First-principles data

| compound | symmetry | case | functional | remark | result | experiment |
|---|---|---|---|---|---|---|
| alpha-Be3N2 | - | - | DD-RSH-CAM | - | calculated electronic band gap 5.45 eV | Be3N2 (Ia-3): band gap 3.8 eV (film, ellipsometry) |
| MgAl38SiSb40 | P-42m | - | a learned potential, quasi-harmonic to first order, on a structure that the potential relaxed and DFT didn't | - | direction-averaged linear CTE at 300 K (MLIP) 4.2 ppm/°C; mean αL (ML potential, 300–1000 K) 4.9 ppm/°C; average Grüneisen parameter at 300 K from a machine-learning potential 0.55; thermal pressure coefficient αK_T at 300 K (MLIP) 0.72 MPa/K; αa(300 K) from a machine-learned interatomic potential 4.6 ppm/°C; MLIP-predicted axial thermal expansion coefficient αb at 300 K 4.6 ppm/°C | - |
| ErCoB2 | Pnma | - | r²SCAN | - | shear modulus 118 GPa; elastic modulus (E) 284 GPa | - |
| Ti3NiN | Cmcm | - | r²SCAN, from the Fermi surface | - | average plasma frequency 3.08 eV | - |
| CuBe | Pm-3m | - | r²SCAN | - | volume per atom 9.6 Å³/atom | volume 9.82 Å³/atom (diffraction) |
| CuAl3Sb2Te2 | Pmc2_1 | - | HSE | - | calculated direct gap Eg^dir 1.66 eV; calculated energy gap including spin-orbit interaction 1.47 eV | - |
| V2WSe3S3 | P63cm | - | HSE | - | calculated direct gap Eg^dir 1.05 eV | - |
| Cs4TiSiAs4 | I222 | - | r²SCAN | - | mass per unit volume 4.13 g/cm^3; decomposition energy (negative if stable) 2 meV/atom; atomization energy per atom 3.08 eV/atom | - |
| benitoite-type BaSi4O9 | - | temperature: 300, mass of: Ba, mass: 300.0 | Boltzmann equation in r²SCAN, with Ba's mass set to 300 | - | average lattice thermal conductivity at 300 K (BTE, r2SCAN) with the atomic mass of one element changed 4.93 W m-1 K-1; largest eigenvalue of κ_lat (r2SCAN, phonon BTE, T = 300 K, one element's mass altered) 8.41 W m-1 K-1; smallest principal component of the lattice thermal conductivity tensor at 300 K from the Boltzmann transport equation with r²SCAN and a modified mass for one element 3.19 W m-1 K-1; lattice thermal conductivity anisotropy κ_max/κ_min at 300 K with one element's mass changed (BTE, r2SCAN) 2.63; r2SCAN BTE isotope-pure κph at T = 300 K, averaged over directions, with one element assigned a different mass 5.04 W m-1 K-1; average phonon linewidth-to-frequency ratio at 300 K from the r2SCAN Boltzmann transport equation with the mass of one element modified 1.43 % | - |
| ZrIBr | Cm | - | r²SCAN | - | mass per unit volume 5.58 g/cm^3; decomposition energy (negative if stable) 28 meV/atom; atomization energy per atom 4.00 eV/atom | - |
| KLiBa2Ag2Te6 | Pmmn | - | r²SCAN+rVV10 | - | minimum principal-axis plasma energy ħω_p,min 0.04 eV; ratio of the second-largest to the largest principal plasma energy 0.98; solar absorption efficiency of a flat surface 51 %; luminous transmittance in daylight (10 nm film) 89 %; LSPR quality factor −ε′/ε″ (λ = 633 nm) 0.00; optical reflectivity at a wavelength of 633 nm 51 % | - |
| BaZnP2Se6 | P21 | - | GGA-PBEsol | - | calculated direct gap Eg^dir 2.04 eV | - |
| BeSnP2 | P-4m2 | - | r²SCAN | - | calculated direct gap Eg^dir 1.62 eV | - |
| RbLaIn4I8 | Pnnm | - | r²SCAN+rVV10 | - | mass per unit volume 4.58 g/cm^3; decomposition energy (negative if stable) 79 meV/atom; atomization energy per atom 2.93 eV/atom | - |
| WSiP3 | P-3m1 | temperature: 300 | HSE06+D3 | - | phonon thermal conductivity in the direction of highest conductivity at 300 K from HSE06 Boltzmann transport calculations 90.00 W m-1 K-1; mean phonon thermal conductivity κph at 300 K for isotopically pure material (Boltzmann transport, HSE06) 64.71 W m-1 K-1; four-phonon scattering rate normalized to the total rate for heat-carrying phonons at 300 K (BTE at the HSE06 level) 6.0 %; phonon mean-free-path at a normalised accumulated thermal conductivity of 0.5 at 300 K (Peierls–Boltzmann equation, HSE06) 166.4 nm; lattice contribution to the a-axis thermal conductivity at 300 K (HSE06 + BTE) 90.00 W m-1 K-1; lattice contribution to the thermal conductivity along b at 300 K (Boltzmann transport, HSE06 hybrid functional) 90.00 W m-1 K-1 | - |
| Ti5Pb3 | Cmcm | - | r²SCAN | - | volume per atom 20.0 Å³/atom | - |
| Mg6As3P | P4_2/nmc | - | HSE | - | calculated direct gap Eg^dir 1.91 eV | - |
| CaTiCl6 | R-3 | - | r²SCAN+rVV10 | - | E_form -2.20 eV/atom | - |
| Hf3Ti7O20 | P2/c | - | HSE | - | calculated electronic band gap 4.42 eV | - |
| Sc3CoC4 | Immm | - | r²SCAN | the magnetic order is undecided | net magnetic moment μ 0.00 Bohr magnetons per atom | - |
| ScTiRu2 | Fm-3m | (211) surface | GGA-PBEsol | - | γ_surf 2.62 J m-2 | - |
| LaGa2 | P6/mmm | - | r²SCAN | - | net magnetic moment μ 0.00 Bohr magnetons per atom | - |
| Ba4Ta6O19 | I23 | (211) surface | r²SCAN | - | γ_surf 0.94 J m-2 | - |
| Ti3W2ReSi12 | P6_422 | - | r²SCAN | - | volume per atom 13.5 Å³/atom | - |
| HoMn6Ge6 | P6/mmm | (10-11) surface | r²SCAN | - | work function Φ 4.50 eV | - |
| BaCdTe2 | P3m1 | - | r²SCAN+rVV10 | - | bulk modulus B 32 GPa | - |
| ScCu2Si2 | I4/mmm | - | r²SCAN | - | mass per unit volume 5.23 g/cm^3; decomposition energy (negative if stable) -35 meV/atom; atomization energy per atom 4.76 eV/atom; density of states at the Fermi level 0.20 per eV per atom | - |
| Be3SiP2Se2 | P-4m2 | - | r²SCAN | - | E_form -0.69 eV/atom | - |
| LaAgO2 | R-3m | - | Boltzmann equation in r²SCAN | - | ratio of largest to smallest principal lattice thermal conductivity at 300 K from the phonon Boltzmann equation at the r²SCAN level 1.20; lattice thermal conductivity along the least conductive direction at 300 K (BTE, r2SCAN) 7.70 W m-1 K-1; average frequency-normalised phonon broadening at 300 K at the r2SCAN level 2.7 %; average κL at 300 K (BTE, r2SCAN) 8.21 W m-1 K-1 | - |
| Ta5CuGe2 | I4/mcm | - | r²SCAN | - | volume per atom 16.3 Å³/atom | - |
| Ca4GaSe3 | Cmcm | - | r²SCAN | - | shear modulus 33 GPa; elastic modulus (E) 81 GPa | - |
| Zr4O5N2 | Aea2 | - | HSE | - | calculated electronic band gap 3.84 eV | - |